| Formula | Symmetry | Case | experiment | Theory | Result |
|---|---|---|---|---|---|
| LiNbO3-type MgTiO3 | R3c | - | - | DFT (PBE) | isotropic shear modulus μ (Hill approximation) 76.93 GPa; Young's modulus (Voigt–Reuss–Hill average) 198.2 GPa; elastic modulus C$_{11}$ 298.8 GPa; elastic modulus C$_{12}$ 116.5 GPa; elastic modulus C$_{13}$ 83.94 GPa |
| Cd2BiTaO6 | R-3 | - | - | MACE-MPA-0 (machine-learned potential) | isotropic shear modulus μ (Hill approximation) 53.78 GPa; Young's modulus (Voigt–Reuss–Hill average) 142.7 GPa; elastic modulus C$_{11}$ 241.4 GPa; elastic modulus C$_{12}$ 122.4 GPa; elastic modulus C$_{13}$ 93.89 GPa; elastic modulus C$_{33}$ 164.8 GPa |
| Sc2YAlN4 | P4/mmm | - | - | DFT (PBEsol) | isotropic shear modulus μ (Hill approximation) 144.0 GPa; Young's modulus (Voigt–Reuss–Hill average) 345.8 GPa; elastic modulus C$_{11}$ 376.4 GPa; elastic modulus C$_{12}$ 73.84 GPa; elastic modulus C$_{13}$ 110.1 GPa; elastic modulus C$_{33}$ 398.3 GPa |
| BaPbF$_{2}$Br$_{2}$ | R-3m | - | - | SevenNet-0 (machine-learned potential) | isotropic shear modulus μ (Hill approximation) 7.29 GPa; Young's modulus (Voigt–Reuss–Hill average) 20.32 GPa; elastic modulus C$_{11}$ 52.92 GPa; elastic modulus C$_{12}$ 33.68 GPa; elastic modulus C$_{13}$ 22.28 GPa; elastic modulus C$_{33}$ 35.45 GPa |
| CoCu | R-3m | - | - | SevenNet-l3i5 (machine-learned potential) | isotropic shear modulus μ (Hill approximation) 69.98 GPa; Young's modulus (Voigt–Reuss–Hill average) 188.1 GPa; energy relative to the P2/m phase 28.14 meV per atom; ν$_{H}$ 0.344; longitudinal wave speed c$_{L}$ in a polycrystal 5.763 km/s; transverse acoustic velocity v$_{T}$ in polycrystalline form 2.809 km/s |
| HfZrI$_{4}$Cl$_{4}$ | P2 | - | - | SevenNet-l3i5+D3(BJ) (machine-learned potential) | isotropic shear modulus μ (Hill approximation) 4.74 GPa; Young's modulus (Voigt–Reuss–Hill average) 12.27 GPa |
| Cd$_{3}$Te$_{3}$O$_{10}$ | P2$_{1}$ | - | - | MACE-MPA-0+D3(BJ) (machine-learned potential) | isotropic shear modulus μ (Hill approximation) 22.55 GPa; Young's modulus (Voigt–Reuss–Hill average) 60.01 GPa; ν$_{H}$ 0.331; longitudinal wave speed c$_{L}$ in a polycrystal 3.803 km/s; transverse acoustic velocity v$_{T}$ in polycrystalline form 1.912 km/s; Debye temperature derived from elastic moduli 259.9 K |
| Ir2TlSi2 | P-3m1 | - | - | PET-OMat-S (machine-learned potential) | isotropic shear modulus μ (Hill approximation) 14.78 GPa; Young's modulus (Voigt–Reuss–Hill average) 42.62 GPa; elastic modulus C$_{11}$ 143.8 GPa; elastic modulus C$_{12}$ 128.1 GPa; elastic modulus C$_{13}$ 167.3 GPa; elastic modulus C$_{33}$ 217.7 GPa |
| MgZnO$_{2}$ | R-3m | - | - | DFT (PBEsol) | isotropic shear modulus μ (Hill approximation) 85.96 GPa; Young's modulus (Voigt–Reuss–Hill average) 221.3 GPa; energy relative to the R3m phase -17.47 meV per atom |
| Sc$_{2}$YN$_{3}$ | Immm | - | - | MACE-MPA-0 (machine-learned potential) | isotropic shear modulus μ (Hill approximation) 144.2 GPa; Young's modulus (Voigt–Reuss–Hill average) 344.6 GPa |
| RuNi$_{3}$Si$_{4}$ | Pm | - | - | MACE-MPA-0 (machine-learned potential) | isotropic shear modulus μ (Hill approximation) 82.66 GPa; Young's modulus (Voigt–Reuss–Hill average) 213.4 GPa; ν$_{H}$ 0.291; longitudinal wave speed c$_{L}$ in a polycrystal 6.616 km/s; transverse acoustic velocity v$_{T}$ in polycrystalline form 3.593 km/s; Debye temperature derived from elastic moduli 512.5 K |
| Ag$_{3}$AuCu$_{2}$Sn$_{2}$ | Pm | - | - | PET-MAD-S 1.6 (machine-learned potential) | isotropic shear modulus μ (Hill approximation) 19.68 GPa; Young's modulus (Voigt–Reuss–Hill average) 55.12 GPa |
| In$_{2}$AlP$_{3}$ | P3m1 | in the In$_{2}$AlAs$_{3}$ lattice | - | PET-OMAD-S+D3(BJ) (machine-learned potential) | isotropic shear modulus μ (Hill approximation) 32.90 GPa; Young's modulus (Voigt–Reuss–Hill average) 79.78 GPa; elastic modulus C$_{11}$ 94.58 GPa; elastic modulus C$_{12}$ 24.74 GPa; elastic modulus C$_{13}$ 18.30 GPa; elastic modulus C$_{33}$ 104.4 GPa |
| WSn2 | P6422 | - | - | r2SCAN meta-GGA | isotropic shear modulus μ (Hill approximation) 77.49 GPa; Young's modulus (Voigt–Reuss–Hill average) 197.6 GPa; elastic modulus C$_{11}$ 246.7 GPa; elastic modulus C$_{12}$ 76.18 GPa; elastic modulus C$_{13}$ 101.1 GPa |
| zinc-blende SnGe | - | - | - | PET-OMat-S (machine-learned potential) | isotropic shear modulus μ (Hill approximation) 27.14 GPa; Young's modulus (Voigt–Reuss–Hill average) 67.30 GPa; elastic modulus C$_{11}$ 67.57 GPa; elastic modulus C$_{12}$ 30.91 GPa; elastic modulus C$_{44}$ 35.31 GPa |
| ScNbCo$_{2}$Bi$_{2}$ | R3m | - | - | PET-OMat-S (machine-learned potential) | isotropic shear modulus μ (Hill approximation) 63.13 GPa; Young's modulus (Voigt–Reuss–Hill average) 158.9 GPa; elastic modulus C$_{11}$ 191.4 GPa; elastic modulus C$_{12}$ 65.98 GPa; elastic modulus C$_{13}$ 72.89 GPa; elastic modulus C$_{33}$ 179.4 GPa |
| silicon disulfide (SiS$_{2}$) | P3$_{2}$21 | - | - | DFT-LDA | isotropic shear modulus μ (Hill approximation) 19.26 GPa; Young's modulus (Voigt–Reuss–Hill average) 49.91 GPa; elastic modulus C$_{11}$ 56.52 GPa; elastic modulus C$_{12}$ 33.81 GPa; elastic modulus C$_{13}$ 17.18 GPa |
| zinc oxide (ZnO) | F-43m | - | ZnO (P63mc): Young's modulus = 122 GPa (single crystal); ZnO (zincite, P63mc): shear modulus = 44.2 GPa (polycrystal, 298 K, 99% dense, ultrasonic interferometry) | PBEsol+U | isotropic shear modulus μ (Hill approximation) 51.70 GPa; Young's modulus (Voigt–Reuss–Hill average) 139.3 GPa; elastic modulus C$_{11}$ 184.7 GPa; elastic modulus C$_{12}$ 135.6 GPa; elastic modulus C$_{44}$ 84.63 GPa |
| Hg2Cd2SeSTe2 | Pmm2 | - | - | PET-OMAD-S (machine-learned potential) | isotropic shear modulus μ (Hill approximation) 12.49 GPa; Young's modulus (Voigt–Reuss–Hill average) 34.39 GPa; ν$_{H}$ 0.376; longitudinal wave speed c$_{L}$ in a polycrystal 3.052 km/s; transverse acoustic velocity v$_{T}$ in polycrystalline form 1.359 km/s; Debye temperature derived from elastic moduli 146.2 K |
| Ca2Cl3PSn | P4/mmm | - | - | PET-OMat-S (machine-learned potential) | isotropic shear modulus μ (Hill approximation) 18.34 GPa; Young's modulus (Voigt–Reuss–Hill average) 47.91 GPa; elastic modulus C$_{11}$ 81.75 GPa; elastic modulus C$_{12}$ 12.96 GPa; elastic modulus C$_{13}$ 23.24 GPa; elastic modulus C$_{33}$ 91.19 GPa |
| cubic hafnium oxide | - | - | HfO2 (P21/c): shear modulus = 109.2 GPa (powder, sonic resonance at room temperature), Young's modulus = 283.6 GPa (powder, sonic resonance at room temperature); HfO2 (phase not stated): Poisson's ratio = 0.2 | MACE-MPA-0+D3(BJ) (machine-learned potential) | isotropic shear modulus μ (Hill approximation) 117.4 GPa; Young's modulus (Voigt–Reuss–Hill average) 306.1 GPa; elastic modulus C$_{11}$ 600.2 GPa; elastic modulus C$_{12}$ 88.79 GPa; elastic modulus C$_{44}$ 65.52 GPa; ν$_{H}$ 0.303 |
| Fe$_{5}$Co$_{4}$Ni | Cmmm | - | - | EAM (force field) | isotropic shear modulus μ (Hill approximation) 62.75 GPa; Young's modulus (Voigt–Reuss–Hill average) 168.2 GPa |
| In2NP | Pmc21 | - | - | PBE+D4 | isotropic shear modulus μ (Hill approximation) 35.95 GPa; Young's modulus (Voigt–Reuss–Hill average) 94.98 GPa; ν$_{H}$ 0.321; calculated Vickers hardness (empirical relation) 5.429 GPa; longitudinal wave speed c$_{L}$ in a polycrystal 4.938 km/s; transverse acoustic velocity v$_{T}$ in polycrystalline form 2.535 km/s |
| SnCdSi2O6 | C2/c | - | - | SevenNet-0 (machine-learned potential) | isotropic shear modulus μ (Hill approximation) 36.95 GPa; Young's modulus (Voigt–Reuss–Hill average) 96.44 GPa; ν$_{H}$ 0.305; longitudinal wave speed c$_{L}$ in a polycrystal 5.247 km/s; transverse acoustic velocity v$_{T}$ in polycrystalline form 2.778 km/s; Debye temperature derived from elastic moduli 390.2 K |
| Hf$_{4}$PtMg | C2/m | - | - | SevenNet-l3i5 (machine-learned potential) | isotropic shear modulus μ (Hill approximation) 23.88 GPa; Young's modulus (Voigt–Reuss–Hill average) 66.85 GPa; ν$_{H}$ 0.399; longitudinal wave speed c$_{L}$ in a polycrystal 3.371 km/s; transverse acoustic velocity v$_{T}$ in polycrystalline form 1.379 km/s; Debye temperature derived from elastic moduli 169.6 K |
| TiMoN$_{2}$ | C2/m | - | - | PET-MAD-S 1.6 (machine-learned potential) | isotropic shear modulus μ (Hill approximation) 163.3 GPa; Young's modulus (Voigt–Reuss–Hill average) 406.7 GPa |
| Mg$_{3}$CdO$_{4}$ | P2/m | in the Mg$_{3}$ZnO$_{4}$ lattice | - | DFT (PBE) | isotropic shear modulus μ (Hill approximation) 110.3 GPa; Young's modulus (Voigt–Reuss–Hill average) 281.1 GPa; ν$_{H}$ 0.274; longitudinal wave speed c$_{L}$ in a polycrystal 8.177 km/s; transverse acoustic velocity v$_{T}$ in polycrystalline form 4.561 km/s |
| Ti$_{4}$Co$_{7}$Ge$_{3}$Si$_{3}$ | R3m | - | - | PET-OMat-S (machine-learned potential) | isotropic shear modulus μ (Hill approximation) 106.8 GPa; Young's modulus (Voigt–Reuss–Hill average) 266.9 GPa; elastic modulus C$_{11}$ 327.0 GPa; elastic modulus C$_{12}$ 106.5 GPa; elastic modulus C$_{13}$ 100.2 GPa; elastic modulus C$_{33}$ 327.9 GPa |
| wurtzite GaN | P63mc | - | shear modulus = 123 GPa (isotropic average of measured elastic constants), Young's modulus = 308 GPa (single crystal), C11 = 373 GPa (wurtzite, single crystal, GaN substrate), C12 = 145 GPa (298 K), C13 = 110 GPa (wurtzite, 298 K) | DFT (PBE) | isotropic shear modulus μ (Hill approximation) 104.4 GPa; Young's modulus (Voigt–Reuss–Hill average) 260.1 GPa; elastic modulus C$_{11}$ 323.4 GPa; elastic modulus C$_{12}$ 111.5 GPa; elastic modulus C$_{13}$ 77.89 GPa |
| MgCd2ZnS4 | R3m | - | - | SevenNet-0 (machine-learned potential) | isotropic shear modulus μ (Hill approximation) 19.40 GPa; Young's modulus (Voigt–Reuss–Hill average) 52.17 GPa; elastic modulus C$_{11}$ 86.31 GPa; elastic modulus C$_{12}$ 41.40 GPa; elastic modulus C$_{13}$ 37.75 GPa; elastic modulus C$_{33}$ 98.26 GPa |
| Ti$_{4}$GeSi | P-6m2 | - | - | MACE-MPA-0 (machine-learned potential) | isotropic shear modulus μ (Hill approximation) 72.40 GPa; Young's modulus (Voigt–Reuss–Hill average) 188.7 GPa; elastic modulus C$_{11}$ 276.7 GPa; elastic modulus C$_{12}$ 161.6 GPa; elastic modulus C$_{13}$ 72.83 GPa; elastic modulus C$_{33}$ 282.4 GPa |
| Mn$_{3}$Co | P4/mmm | - | - | PET-OMat-S (machine-learned potential) | isotropic shear modulus μ (Hill approximation) 60.86 GPa; Young's modulus (Voigt–Reuss–Hill average) 159.1 GPa; elastic modulus C$_{11}$ 268.8 GPa; elastic modulus C$_{12}$ 55.15 GPa; elastic modulus C$_{13}$ 114.5 GPa; elastic modulus C$_{33}$ 151.5 GPa |